First-principles data

Q: What does r2SCAN meta-GGA give for vanadium iron cobalt boride (VFeCo4B8) (C2/m, no. 12)?
A: The density is 6.637 g/cm³, the mean distance to the nearest neighbour is 1.903 Å, the lattice constant a is 4.186 Å, the lattice constant b is 12.26 Å, the lattice constant c is 4.184 Å and the β of the conventional cell is 90.21 °.

Q: What does r2SCAN meta-GGA give for the point defect Fe_Sn in lanthanum stannate (La2Sn2O7) (Fd-3m, no. 227) (1 of 8 replaced)?
A: The net spin moment of the cell is 4 μB and the largest spin moment on one atom is 3.395 μB.

Task: estimate the r2SCAN meta-GGA result for intermetallic Co2AgCu2Al5 (Cm, no. 8).
Answer: formation energy -0.21 eV/atom

Q: What does MACE-MPA-0 (machine-learned potential) give for Hg2Mg3STe2Se2 (Pm)?
A: The shear modulus (Hill average) is 14.68 GPa, the Young's modulus (Hill average) is 38.89 GPa, the highest zone-centre vibration of the computed cell is 331.2 cm⁻¹, the energy of mixing from Hg2Mg3SSe4 and Hg2Mg3STe4 in the R3m structure is 8.317 meV/atom, the Poisson's ratio (Hill average) is 0.325 and the longitudinal speed of sound in a polycrystal is 3.373 km/s.

Q: What does HSE06 hybrid DFT give for the point defect V_Sc[0] (12-fold site) in Sc4CSe3 (Cmmm, no. 65) (32-atom supercell, elemental reference states) (remark: doubtful: it includes the strain energy of another functional's geometry)?
A: The formation energy is 1.82 eV.

Task: estimate the DFT (PBEsol) result for Fe3Al5 (P4/mmm).
Answer: volume 12.2 Å³/atom

Q: What does DFT (PBEsol) give for FrRbK2Br2Cl2 (P2/m, no. 10)?
A: The formation energy is -1.88 eV/atom.

Q: What does WC give for intermetallic ScZrInGa (1 1 0) (P4mm, no. 99) (8.7 Å thick film) (remark: doubtful: it includes the strain energy of another functional's geometry)?
A: The surface energy is 1.33 J/m2.

Q: What does DFT (PBEsol) give for Au3GeSb (1 0 0) (P-1, no. 2) (8.5 Å thick film)?
A: The mean distance to the nearest neighbour is 2.658 Å, the distance between the film's outermost nuclei is 6.813 Å and the shortest distance between two atoms is 2.558 Å.

Task: estimate the mBEEF result for the point defect V_Ge[0] (site 3 of 4) in Pt4Ni4Ge5Si3 (Cm, no. 8) (supercell size: 32 atoms).
Answer: density of states within about 0.4 eV of the Fermi level 0.322 states/eV per atom

Task: estimate the DFT (PBEsol) result for barium lanthanum palladium antimonide (BaLaPd2Sb2) (P-3m1, no. 164) (remark: doubtful).
Answer: density of states within about 0.4 eV of the Fermi level 0.503 states/eV per atom

Q: What does r2SCAN meta-GGA give for Ti3Sn (Pm-3n)?
A: The lattice constant a is 5.228 Å.

Q: What does DFT-LDA give for hafnium zirconium vanadium sulfide (HfZrV2S8) (C2/m, no. 12)?
A: The magnetic moment is 0.16 μB/atom.

Task: estimate the BEEF-vdW result for a (110)-oriented slab of intermetallic Ru4CuAl5 (~9 Å thick ({310} of the parent cubic lattice)).
Answer: work function 4.54 eV

Q: What does DFT (PBEsol) give for the point defect Ga_Si in palladium silicide (Pd4Si) (Fdd2, no. 43) (1 of 6 replaced)?
A: The density of states within about 0.4 eV of the Fermi level is 0.536 states/eV per atom.

Task: estimate the r2SCAN meta-GGA result for Cs2In2As2O (0 1 0) (C2/m, no. 12) (8.7 Å thick film).
Answer: calculated smallest direct gap 1.161 eV

Task: estimate the WC result for the (100) surface of MgNiSi (P4/nmm) (5.8 Å film).
Answer: surface energy 1.50 J/m2

Q: What does WC give for TaNb3Ru12 (Im-3m) (remark: doubtful: it includes the strain energy of another functional's geometry)?
A: The energy of mixing from NbRu3 and TaRu3 in the Pm-3m structure is -0.382 meV/atom.

Q: What does r2SCAN meta-GGA give for intermetallic MnPdNiGa (1 0 0) (I-4m2, no. 119) (5.7 Å thick film)?
A: The work function is 4.31 eV.

Task: estimate the DD-r2SCANH result for Tl3TeO3F3 (R3, no. 146).
Answer: calculated widest gap near the Fermi level 4.898 eV and calculated gap between filled and empty levels 4.898 eV

Q: What does r2SCAN meta-GGA give for platinum gallium germanide (Pt6Ga8Ge) (R-3, no. 148)?
A: The density of states within about 0.4 eV of the Fermi level is 0.196 states/eV per atom.

Q: What does vdW-DF3-opt2 give for the point defect He_i[0] in intermetallic Hf5In (P4/mmm, no. 123) (supercell size: 24 atoms)?
A: The density of states within about 0.4 eV of the Fermi level is 1.018 states/eV per atom.

Q: What does PBEsol+D3(BJ) give for silver selenide (Ag2Se) (Pnma, no. 62) (remark: doubtful: it includes the strain energy of another functional's geometry)?
A: The formation energy is 0.03 eV/atom.
Experimentally, Ag2Se (P212121) has a formation enthalpy of -42.72 kJ/mol (powder, 298.15 K, EMF of solid-state galvanic cells).

Q: What does PET-OMat-S (machine-learned potential) give for the (0 1 0) surface plane of mercury zinc telluride (Hg3Zn2Te5) (Imm2, no. 44) (11.2 Å thick film)?
A: The surface energy is 0.11 J/m2.